Calculated properties

Within revPBE, the (0001) facet of dhcp lanthanum [P6_3/mmc] (9.1 Å film) is found to have a WF of 2.96 eV. Experiment gives La (P63/mmc) a work function of 3.5 eV (photoelectric measurement).
The neutral nickel vacancy (V_{Ni}) in pyrite-type nickel diarsenide (24-atom cell, As-rich) was studied in SevenNet-0 (machine-learned potential), where its formation enthalpy equals 1.17 eV.
Within DFT (LDA), a sheet of 2H-tantalum disulfide [P6_3/mmc] (2 layers) is found to have a DOS near E_F (about ±0.2 eV) of 0.748 states/eV per atom.
Within PW91, the (100) surface of In2GaAs3 [I-4m2] (4.2 Å film) is found to have an ionization potential of 5.07 eV.
tetragonal CaPd2As2 [I4/mmm] was studied in DFT-PBEsol, where its DOS near E_F (about ±0.2 eV) equals 0.371 states/eV per atom.
A (100) film of cobalt monophosphide (about 8 Å thick, with B for the outermost P) was studied in WC, where its DOS near E_F (about ±0.2 eV) equals 0.630 states/eV per atom.
The (001) surface of rock-salt ScC [Fm-3m] (18.5 Å film) was studied in DFT-PBEsol, where its WF equals 4.26 eV.
Within DFT-r2SCAN, neutral interstitial aluminum (Al_{i}) in rhombohedral ordered Al1.5In0.5O3 [R3] (40-atom cell) (remark: doubtful) is found to have a total magnetic moment per cell of 0.334 μB and a highest spin moment of any atom of 0.037 μB.
MgZnGeO4 [Imma] was studied in MACE-MPA-0 (machine-learned potential), where its VRH shear modulus G equals 63.52 GPa, its Young's modulus E in the Hill approximation equals 166.2 GPa and its Γ-point frequency of the computational cell's topmost phonon branch equals 626.8 1/cm.
Within SevenNet-l3i5 (machine-learned potential), a neutral Br vacancy in ZrBr3 [P63/mcm] (24-atom cell, Zr-rich) (remark: doubtful: it includes the strain energy of another functional's geometry) is found to have a formation enthalpy of 1.00 eV.
Within DFT (LDA), a (100) film of In2NP (about 8 Å thick (on the ordered crystal's own axes), with Sb for the outermost P) is found to have an ionization potential of 5.26 eV.
trigonal ordered Zr0.5Ti0.5SeS [P3m1] was studied in PBE+D3(BJ), where its DOS near E_F (about ±0.4 eV) equals 0.239 states/eV per atom.
Within DFT-PBEsol, the (110) facet of L10 PtFe (9.5 Å film) is found to have a WF of 5.02 eV.
Within DFT-PBE, the (11-20) facet of rhombohedral ordered Sn0.25Si0.75 [R3m] (6.1 Å film, hydrogen-capped) is found to have an excess energy per unit surface area vs. the bulk and free H2 molecules of 0.112 J/m².
The (100) facet of tetragonal Pd3Ag [I4/mmm] (7.8 Å film) was studied in DFT-r2SCAN (remark: doubtful), where its DOS near E_F (about ±0.2 eV) equals 1.118 states/eV per atom.
Within SevenNet-l3i5 (machine-learned potential), monoclinic Mg2Cd2Zn2S5O [Cm] is found to have a VRH shear modulus G of 20.15 GPa, a Young's modulus E in the Hill approximation of 54.46 GPa, a Γ-point frequency of the computational cell's topmost phonon branch of 401.9 1/cm and a mixing enthalpy with respect to Cmc21 MgCdZnO3 and Cmc21 MgCdZnS3 of 40.16 meV per atom.
orthorhombic ordered Co2Hf0.5Zr0.5Ge2 [Cmmm] was studied in DFT-PBEsol, where its cell volume per atom equals 14.2 Å3/atom.
Within DFT-PBE, rhombohedral ordered Ba0.5Sr0.5F2 [R-3m] is found to have a VRH shear modulus G of 25.94 GPa, a Young's modulus E in the Hill approximation of 67.77 GPa, an elastic stiffness coefficient c11 of 89.90 GPa, an elastic stiffness coefficient c12 of 42.37 GPa and an elastic stiffness coefficient c13 of 41.63 GPa.
orthorhombic ZrSnGeSiO8 [Imm2] was studied in DFT-r2SCAN, where its electron band mass equals 0.34 mₑ.
Within DFT-r2SCAN, FeNiAl2 [Fm-3m] is found to have a calculated band gap of 0.00 eV.
Within optB86b-vdW, monoclinic ordered Ge1.5Sn0.5SiN4 [Pm] (remark: doubtful) is found to have a hole effective mass (harmonic mean over directions) of 1.772 mₑ.
The neutral tin vacancy (V_{Sn}) in cubic barium stannate [Pm-3m] (40-atom cell, from the pure elements) was studied in MS2 (remark: doubtful: it includes the strain energy of another functional's geometry), where its formation enthalpy equals 11.47 eV.
rhombohedral cesium oxide [R-3m] was studied in DFT-HSE06, where its calculated E_g^dir equals 1.893 eV. Measurements on it find a smallest direct gap of 2.2 eV (powder, 4.2 K, optical absorption).
Within revTPSS, the (110) surface of GeSiO4 [C2221] (10.0 Å film) is found to have an EA of 4.13 eV.
Within r²SCAN+D3(BJ), a sheet of hexagonal bismuth tellurochloride [P6_3mc] (3 layers) (remark: doubtful) is found to have an EA of 6.65 eV.
Within HSE06@PBE, InGa3P3As [P3m1] is found to have a calculated largest energy gap near the Fermi level of 1.310 eV and a calculated energy gap between occupied and unoccupied states of 1.310 eV.
Neutral interstitial hydrogen (H_{i}) in trigonal H2CdO2 [P-3m1] (under +1% of biaxial strain in the (0001) plane (on the ordered crystal's own axes), 45-atom cell, from the pure elements) was studied in PBE+D3(BJ), where its formation enthalpy equals 0.69 eV.
The (10-10) facet of trigonal Nb2N3 [P-3m1] (10.4 Å film) was studied in rev-vdW-DF2 (remark: doubtful: it includes the strain energy of another functional's geometry), where its surface energy γ equals 2.32 J/m².
The (110) facet of rock salt scandium nitride (6.3 Å film) was studied in DFT (LDA) (remark: doubtful: it includes the strain energy of another functional's geometry), where its surface energy γ equals 2.90 J/m².
Within DFT-r2SCAN, neutral oxygen at an interstitial site (O_{i}) in orthorhombic CsFeS2 [Imm2] (32-atom cell, from the pure elements) is found to have a formation enthalpy of -0.62 eV.
The (110) facet of tetragonal ordered Zn0.5Cd0.5O [P4/mmm] (9.2 Å film) was studied in DFT-PBE, where its calculated band gap equals 0.00 eV.
Within SCAN, a lead substitutional on lithium (Pb_{Li}) in hexagonal RbLiO [P6_3/mmc] (1 in 8) (remark: doubtful) is found to have a total magnetic moment per cell of 1 μB.